At the PET-OMAD-S (machine-learned potential) level, D022 NbAl3 shows a C44 of 83.84 GPa, a νH of 0.202, a longitudinal acoustic velocity (polycrystalline average) of 7.037 km s⁻¹, a shear sound speed (polycrystalline) of 4.303 km s⁻¹ and a Debye temperature from elastic constants of 565.4 K. According to PBE, TaMo3 [P4/mmm] (remark: doubtful: it includes the strain energy of another functional's geometry) has an E_form of -0.11 eV per atom. According to PBEsol, TaPd2 [Immm] has a shear sound speed (polycrystalline) of 2.468 km s⁻¹ and a Debye temperature from elastic constants of 332.3 K. As measured, CuI (F-43m) has a volume of 27.74 Å³/atom (diffraction). According to PET-OMat-S (machine-learned potential), gamma-CuI [F-43m] has a volume of 27.8 Å3/atom.